Calculated properties

Within r2SCAN, K6OTe2 in Fm-3m (remark: without LO-TO splitting) is found to have a top zone-centre optical mode of 337 cm^-1.
Within MACE-MPA-0 (machine-learned potential), Rh4Ni in I4/m (remark: without LO-TO splitting) is found to have a top zone-centre optical mode of 195 cm^-1.
Experimentally, SbBiO4 (C2/c) has a highest zone-centre phonon of 783 cm⁻¹ (powder, Raman). Within PBEsol, kyawthuite (SbBiO4) (remark: without LO-TO splitting) is found to have a top zone-centre optical mode of 653 cm^-1.
Within PBEsol, MgHgBeTe3 in Imm2 (remark: without LO-TO splitting) is found to have a top zone-centre optical mode of 431 cm^-1.
Within SevenNet-l3i5 (machine-learned potential), PtPdCr6N2 in Fm-3m (+4.5% shear strain between [001] and [110]) (remark: without LO-TO splitting) is found to have a top zone-centre optical mode of 567 cm^-1.
Within PBEsol, HgZnSe2 in P3m1 (remark: without LO-TO splitting) is found to have a top zone-centre optical mode of 220 cm^-1.
Within r2SCAN, Ga2MgTe4 in P-42m (remark: without LO-TO splitting) is found to have a top zone-centre optical mode of 268 cm^-1.
Cd5Se4Te in R3m was studied in PET-OMAD-S (machine-learned potential) (remark: without LO-TO splitting), where its top zone-centre optical mode equals 194 cm^-1.
Experiment gives unstrained CuInSe2 (I-42d) a highest zone-centre phonon of 212 cm⁻¹ (unpolarised far-infrared reflectivity). Within r2SCAN, CuAu-ordered copper indium selenide (+1.5% biaxial strain in the (001) plane) (remark: without LO-TO splitting) is found to have a top zone-centre optical mode of 202 cm^-1.
Within PET-OMat-S (machine-learned potential), Ni2CuSn in I-4m2 (remark: without LO-TO splitting) is found to have a top zone-centre optical mode of 225 cm^-1.
Within r2SCAN, Sn3InMo2 in Fmm2 (remark: without LO-TO splitting) is found to have a top zone-centre optical mode of 220 cm^-1.
Within HSE06, Zr2RuSi2 in Immm (remark: without LO-TO splitting) is found to have a top zone-centre optical mode of 441 cm^-1.
Cu2V3 in I4/mmm was studied in SevenNet-l3i5 (machine-learned potential) (remark: doubtful: it relaxed to a cell whose proportions differ from the given one's by over 8%; without LO-TO splitting), where its top zone-centre optical mode equals 280 cm^-1.
AgNi2Sb in Fm-3m was studied in PBEsol (remark: without LO-TO splitting), where its top zone-centre optical mode equals 197 cm^-1.
SnGe5N8 in F-43m (-1.6% biaxial strain in the (001) plane) was studied in r2SCAN (remark: without LO-TO splitting), where its top zone-centre optical mode equals 932 cm^-1.
In the lab, ZrS2 (P-3m1) shows a highest zone-centre phonon of 335 cm⁻¹ (Raman at room temperature). ZrS2 (zirconium disulphide) in R-3m was studied in optB88-vdW (remark: without LO-TO splitting), where its top zone-centre optical mode equals 321 cm^-1.
Experiment gives unstrained BN (zinc blende (cubic), F-43m) a highest zone-centre phonon of 1056 cm⁻¹ (Raman scattering). Within r2SCAN, BN (boron nitride) in F-43m (+2.4% uniaxial strain along [001]) (remark: without LO-TO splitting) is found to have a top zone-centre optical mode of 1026 cm^-1.
In4P3Sb in R3m (on the lattice of In4As3Sb) was studied in GFN1-xTB (tight binding) (remark: without LO-TO splitting), where its top zone-centre optical mode equals 312 cm^-1.
Ca2PtO4 in Imma was studied in r2SCAN (remark: without LO-TO splitting), where its top zone-centre optical mode equals 632 cm^-1.
Within PBEsol, ZnSiN2 in I-42d (at 15 GPa) (remark: without LO-TO splitting) is found to have a top zone-centre optical mode of 955 cm^-1.
NaCaLuH6 in P-6 (-1.5% biaxial strain in the (0001) plane) was studied in PBEsol (remark: without LO-TO splitting), where its top zone-centre optical mode equals 1239 cm^-1.
Al3InN3As in Pm was studied in PBEsol (remark: without LO-TO splitting), where its top zone-centre optical mode equals 706 cm^-1.
Sn3GeS2Se6 in P3m1 was studied in rVV10 (remark: without LO-TO splitting), where its top zone-centre optical mode equals 296 cm^-1.
Within r2SCAN, Al2Au2SeS3 in Cm (remark: without LO-TO splitting) is found to have a top zone-centre optical mode of 420 cm^-1.
In the lab, BaO (Fm-3m) at ambient pressure shows a highest zone-centre phonon of 146 cm⁻¹ (infrared TO mode). Within r2SCAN, rock salt baria (at 4 GPa) (remark: without LO-TO splitting) is found to have a top zone-centre optical mode of 130 cm^-1.
K5YBa2S6 in C2/m was studied in PBEsol (remark: without LO-TO splitting), where its top zone-centre optical mode equals 293 cm^-1.
Within rVV10, BiSb3S4Te2 in Cm (+2% uniaxial strain along [010]) (remark: without LO-TO splitting) is found to have a top zone-centre optical mode of 234 cm^-1.
MoVNb in P3m1 was studied in HSE06 (remark: without LO-TO splitting), where its top zone-centre optical mode equals 231 cm^-1.
PdMo2V3 in P4/mmm was studied in PBEsol (remark: without LO-TO splitting), where its top zone-centre optical mode equals 298 cm^-1.
BiLaNa2S4 in P2/m (+0.5% uniaxial strain along [100]) was studied in r2SCAN (remark: without LO-TO splitting), where its top zone-centre optical mode equals 264 cm^-1.
Ru4ZrMg in F-43m was studied in PET-OMAD-S (machine-learned potential) (remark: without LO-TO splitting), where its top zone-centre optical mode equals 302 cm^-1.
Within PBEsol, NiRhSi2 in P4mm (remark: without LO-TO splitting) is found to have a top zone-centre optical mode of 393 cm^-1.